Volume: theory against experiment

C5H6ClCrNO3 (Cc)
- calculated, r2SCAN+rVV10: 11.39 Å³/atom
- lab: 11.87 Å³/atom (120 K, diffraction)

NaAs4O6Br (Pnma)
- calculated, r2SCAN+rVV10: 16.29 Å³/atom
- lab: 16.65 Å³/atom (diffraction)

Tl2ZnI4 (P21)
- calculated, PET-OMAD-S (machine-learned potential): 38.03 Å³/atom
- calculated, DFT-PBE: 43.15 Å³/atom
- calculated, PET-OMat-S (machine-learned potential): 43.34 Å³/atom
- calculated, AM05: 38.79 Å³/atom
- calculated, DFT-r2SCAN: 40.96 Å³/atom
- lab: 38.66 Å³/atom (diffraction)

B2 LuRh
- calculated, DFT-PBE: 18.98 Å³/atom
- calculated, r2SCAN+rVV10: 18.26 Å³/atom
- calculated, DFT-r2SCAN: 18.51 Å³/atom
- lab: 18.53 Å³/atom (diffraction)
- lab: 18.50 Å³/atom (diffraction)

Tb4FeGa12 (Im-3m)
- calculated, DFT-r2SCAN: 18.38 Å³/atom
- lab: 18.45 Å³/atom (298 K, diffraction)

C30H18 (C2/c)
- calculated, SevenNet-l3i5+D3(BJ) (machine-learned potential): 10.3 Å³/atom
- calculated, r2SCAN+D3(BJ): 9.968 Å³/atom
- calculated, HSE06+D3: 10.34 Å³/atom
- calculated, rVV10: 10.02 Å³/atom
- lab: 10.65 Å³/atom (296 K, diffraction)

Lu5GaS9 (P-1)
- calculated, DFT-r2SCAN: 23.92 Å³/atom
- lab: 23.80 Å³/atom (293 K, diffraction)

KMgSb (P4/nmm)
- calculated, DFT-PBEsol: 31.3 Å³/atom
- calculated, WC: 31.18 Å³/atom
- calculated, DFT (LDA): 29.64 Å³/atom
- calculated, DFT-PBE: 32.57 Å³/atom
- calculated, DFT-HSE06: 31.98 Å³/atom
- lab: 31.65 Å³/atom (diffraction)